Computed values

- Co<sub>2</sub>Si<sub>2</sub>U in Fmmm, +2% biaxial strain in the (001) plane: DFT-PBEsol density of states within about 0.4 eV of the Fermi level 1.500 states/eV per atom, spin polarisation near the Fermi level 10.55 %, largest spin moment on one atom 1.325 μB, energy relative to the unstrained cell 2.369 meV/atom, mean in-plane stress, positive in tension 1.629 GPa
- InGa4N5 in Cm, at 6 GPa: DFT-r2SCAN mean electron mass 0.15 electron masses
- cubic trihafnium tetranitride in I-43d, -1.5% biaxial strain in the (110) plane: PET-MAD-S 1.6 (machine-learned potential) energy relative to the unstrained cell 5.349 meV/atom, mean in-plane stress, positive in tension -5.165 GPa
- HfPo in P6<sub>3</sub>/mmc: OFR2 density of states within about 0.2 eV of the Fermi level 0.320 states/eV per atom
- BaF<sub>6</sub>Mn<sub>2</sub> in P-31m, spins up-up-down: DFT-PBEsol net moment 0.37 μB per atom
- Rb₂LiAsF₆ in Fm-3m, under uniaxial strain of -3.6% in the [001] direction: DFT-r2SCAN volume 14.5 Å³ per atom
- CsSeTl in P4/nmm: DFT-HSE06 (remark: doubtful) mean electron mass 0.46 electron masses
- BaClCs<sub>2</sub>I<sub>3</sub> in Immm: DFT-HSE06 computed band gap 4.66 eV
- AuCu<sub>3</sub>Pd<sub>6</sub> in C2: DFT-r2SCAN density 11.90 g/cm³, mean distance to the nearest neighbour 2.683 Å, lattice constant a 4.691 Å, lattice constant b 13.76 Å, lattice constant c 4.686 Å, β of the conventional cell 108.8 °
- AgHfZr in Immm: PET-MAD-S 1.6 (machine-learned potential) transverse speed of sound in a polycrystal 2.154 km/s, elastic Debye temperature 260.1 K
- MoRuSi in P-6m2: DFT (LDA) energy of formation -0.40 eV per atom
- Li2SrAsP in I4mm: SCAN+rVV10 volume 19.2 Å³ per atom
- Ag<sub>2</sub>In<sub>2</sub>MgSr in P-3m1: PET-OMat-S (machine-learned potential) bulk modulus 41 GPa
- SbSeI (antimony selenide iodide) in P6<sub>3</sub>mc: HSE06+D3 volume 33.1 Å³ per atom [experimental value: SbSeI (Pnma): volume 31.15 Å³/atom (diffraction)]
- Hf<sub>2</sub>MnSe<sub>4</sub> in C2/m: SevenNet-l3i5 (machine-learned potential) shear modulus (Hill average) 32.62 GPa, Young's modulus (Hill average) 83.54 GPa, Poisson's ratio (Hill average) 0.281, longitudinal speed of sound in a polycrystal 3.654 km/s, transverse speed of sound in a polycrystal 2.018 km/s, elastic Debye temperature 240.5 K
- Cs<sub>2</sub>S<sub>3</sub>Si in C2/m, +2% uniaxial strain along [100]: DFT-PBEsol hole mass (harmonic mean over directions) 1.873 m_e, energy relative to the unstrained cell 0.850 meV/atom, uniaxial stress, positive in tension 0.456 GPa